Calculated properties

[DFT (r2SCAN)] Ge1 O2, (001)-cut slab, film thickness ~11 Å: calculated energy gap = 2.56 eV
[DFT-PBEsol] Co1 Si1 V1 in F-43m, no. 216, (110)-oriented surface, 9.5 Å thick layer: calculated energy gap = 0.00 eV
[DFT-PBEsol] Nb3 Te4 in P6_3/m, no. 176, (0001)-oriented surface, 3.6 Å thick layer: calculated energy gap = 0.00 eV; vs measured: bulk Nb3 Te4 (Nb3 Te4 type, P63/m): band gap = 0 eV (a metal, no gap)
[DFT-PBE] SrInAl2Sb in P3m1: calculated energy gap = 0.00 eV
[DFT-PBEsol] SrHg, (110) film, about 8 Å thick, with Lu for the outermost Sr: calculated energy gap = 0.00 eV
[DFT (LDA)] Ga1 In2 N3 in Cmc2_1, no. 36: calculated energy gap = 0.28 eV
[PBE0@PBE] zinc-blende ZnTe, (110)-oriented surface, 13.0 Å thick layer: calculated energy gap = 3.29 eV; vs measured: bulk ZnTe (F-43m): band gap = 2.26 eV
[DFT (r2SCAN)] Ni1 Zr2 in I4/mcm, no. 140, (101)-oriented surface, 4.0 Å thick layer: calculated energy gap = 0.00 eV; vs measured: bulk Ni1 Zr2 (I4/mcm): band gap = 0 eV (a metal, no gap)
[PW91] demicheleite-(I) (BiSI): calculated energy gap = 1.81 eV; vs measured: optical gap = 1.64 eV (optical absorption)
[PBE+D3(BJ)] ordered Sn0.5Si0.5C in P3m1, no. 156, (11-20)-oriented surface, 6.7 Å thick layer: calculated energy gap = 0.72 eV
[DFT (LDA)] 3R-WS2 in R3m, no. 160, ultrathin sheet, N = 2 layers: calculated energy gap = 1.31 eV; vs measured: WS2 (3-layer polytype, R3m): optical gap = 1.7 eV (nanostructure, 2 layers, photoluminescence)
[revPBE] ordered Sn0.5Ge0.25Si0.25 in C2/m, no. 12, (110)-oriented surface, H-capped slab of thickness 18.3 Å: calculated energy gap = 0.39 eV
[PBE+D3(BJ)] Pt1 S2 Se2 Sn1 in Pm, no. 6: calculated energy gap = 0.26 eV
[HSE06@PBE] ordered In0.5Ga0.5N in P3m1, no. 156, (11-20)-oriented surface, 8.4 Å thick layer: calculated energy gap = 1.71 eV; vs measured: In0.5Ga0.5N (alloy, wurtzite, P63mc): band gap = 1.75 eV (film, 295 K, optical absorption)
[vdW-DF-cx] Bi2 Te3 in R-3m, no. 166: calculated energy gap = 0.28 eV; vs measured: band gap = 0.13 eV (rhombohedral tetradymite, earlier experiments)
[DFT-PBE] Ge2 Se1 Sn2 Te3 in Cm, no. 8, (010)-oriented surface, 4.3 Å thick layer: calculated energy gap = 0.73 eV
[HSE06@PBE] O2 Zr1, (100)-cut slab, ~10 Å thick, outermost O replaced by Se: calculated energy gap = 1.68 eV
[PW91] Cl12 Cs4 Ga1 In1 Li2 in I4/mmm, no. 139: calculated energy gap = 0.81 eV
[WC] C1 Nb1 V1 in P3m1, no. 156, (11-20)-oriented surface, 4.5 Å thick layer: calculated energy gap = 0.00 eV
[PBE0@PBE] beta-PbO in Pbcm, sheet, 3 layers: calculated energy gap = 3.92 eV; vs measured: bulk PbO (massicot (β), Pbcm): band gap = 2.8 eV (approximate value)
[DFT (r2SCAN)] CrAu4 in I4/m, (110) surface, 9.3 Å film: calculated energy gap = 0.00 eV
[DFT (r2SCAN)] Au2 Mn1 in I4/mmm, no. 139, (001)-oriented surface, 17.4 Å thick layer: calculated energy gap = 0.00 eV
[DFT (r2SCAN)] Os2 Si2 Th1 in I4/mmm, no. 139: calculated energy gap = 0.00 eV
[DFT (LDA)] As2 Ga4 In1 P3 in Cm, no. 8: calculated energy gap = 0.69 eV